Simulation summary

KSc2InTe4 [P2/m] by HSEsol -> calculated least direct gap 0.81 eV, density 5.12 g/cm³, energy above competing phases 15 meV/atom
CePdIn [P-62m] by DFT-PBE -> density 8.60 g/cm³, energy above competing phases -53 meV/atom, cohesive energy 4.19 eV/atom, states at Fermi level 1.90 per eV per atom [experimental value: density = 8.605 g/cm³ (Fe2P type)]
OsV2O6 [P4_2/mnm] by r²SCAN+U -> net moment 0.0 μB per atom
ZnP2 [P41212] by DFT-HSE06 -> calculated band gap 2.2 eV [experimental value: band gap = 2.1 eV (single crystal, indirect gap)]
copper(II) chloroaluminate [C2/m] by r²SCAN+rVV10 (remark: the magnetic order is undecided) -> net moment 0.1 μB per atom
SnReF8 [P4/mmm] by DFT-r2SCAN -> largest atomic moment 1.34 μB, magnetisation 0.00 T, lead of parallel spins over the best other order -146 meV per magnetic atom
NaCuS [Pnma] by DFT-r2SCAN -> density 2.95 g/cm³, energy above competing phases 12 meV/atom, cohesive energy 3.44 eV/atom
CoScF6 [P2_1/c] by r²SCAN+U -> volume 13 Å³ per atom
MgMnCo4 [F-43m] by DFT-PBE -> density 6.86 g/cm³, energy above competing phases 47 meV/atom, cohesive energy 4.22 eV/atom, states at Fermi level 1.08 per eV per atom
C5H9O3NS [P1] by r²SCAN+D4 -> volume 9 Å³ per atom [experimental value: volume = 9.70 Å³/atom (298 K, diffraction)]
Co9Ni4H3 [R-3m] by DFT-r2SCAN (remark: the magnetic order is undecided) -> net moment 1.1 μB per atom
GdThSbO2 [Cmce] by DFT-r2SCAN -> energy of formation -3.0 eV per atom
CaBe2AsP [P3m1] by the RPA on formation and cohesion (on PBEsol's orbitals) -> cohesive energy by the RPA 3.60 eV per atom
BaB6O10 [P2_1] by DFT-r2SCAN -> volume 8 Å³ per atom
La2YAl3 [P6_3/mmc] by DFT-r2SCAN -> net moment 0.0 μB per atom
Pb2MnF6 [Imm2] by r²SCAN+U -> largest atomic moment 4.17 μB, magnetisation 0.00 T, lead of parallel spins over the best other order -22.1 meV per magnetic atom